BeIn2S4 (beryllium indium sulfide) [No. 62] by r2SCANh => net magnetic moment μ 0.00 μB/atom
Be8SiAs4 [No. 119] by r2SCAN meta-GGA => heat of formation -0.06 eV per atom
rhombohedral BiAlO3 [R3c] by r2SCAN meta-GGA => ρ_calc 8.49 g/cc, formation energy with respect to competing phases 52 meV/atom, cohesive energy of the solid 5.13 eV per atom [expt.: density = 8.201 g/cm³ (perovskite, from unit-cell volume)]
LiMgGa2 intermetallic [No. 139] by r2SCAN meta-GGA => volume 16.9 A^3/atom
CoRh2O4 (cobalt rhodium oxide) [No. 227] by r2SCAN+U fit to orders, Monte Carlo => Néel temperature from energy mapping 20 K [expt.: Néel temperature = 27 K]
tetragonal TlS [No. 140] by G0W0 from r2SCAN (with r2SCAN's spin-orbit coupling added) => computed smallest direct gap from G0W0 with spin-orbit coupling 1.57 eV, smallest vertical gap minus band gap by single-shot GW including spin-orbit effects 0.25 eV
Rb2CrO3 (rubidium chromium oxide) [No. 12] by r2SCAN+U => ρ_calc 3.89 g/cc
Fe7B3 (iron boride) [No. 186] by GGA-PBE => heat of formation -0.24 eV per atom
NiFeF6 (nickel iron fluoride) [No. 83] by r2SCAN linear response => magnon band width W_mag (linear-response method) 152 meV, linear-response Curie–Weiss temperature ΘCW -532 K, magnon velocity vm calculated by the linear-response method 33.3 km s⁻¹
Sr2MnInO5 (strontium manganese indium oxide) [No. 46] by a study of an altermagnet's splitting in HSE06 (with r2SCAN's k-mesh correction) (remark: from a coarse k-mesh) => mean altermagnetic spin-splitting energy calculated with the HSE06 hybrid functional 0.020 eV
TaRuPt intermetallic [No. 107] by r2SCAN meta-GGA => volume 15.9 A^3/atom
NiMn(CN)2 [No. 166] by r2SCAN meta-GGA => net magnetic moment μ 0.00 μB/atom
Tl5Te2Cl [I4/mcm] by HSE06 hybrid DFT => computed smallest direct band-gap energy Eg,dir 0.24 eV
RuIrZn2 intermetallic [No. 225] by r2SCAN meta-GGA => net magnetic moment μ 0.33 μB/atom
MnTaBr6 (manganese tantalum bromide) [No. 58] by r2SCAN+U+rVV10 (remark: the magnetic order is undecided) => net magnetic moment μ 0.50 μB/atom
KBe2(BO3)F2 [No. 155] by r2SCAN meta-GGA => volume 11.6 A^3/atom [expt.: volume = 11.78 Å³/atom (diffraction)]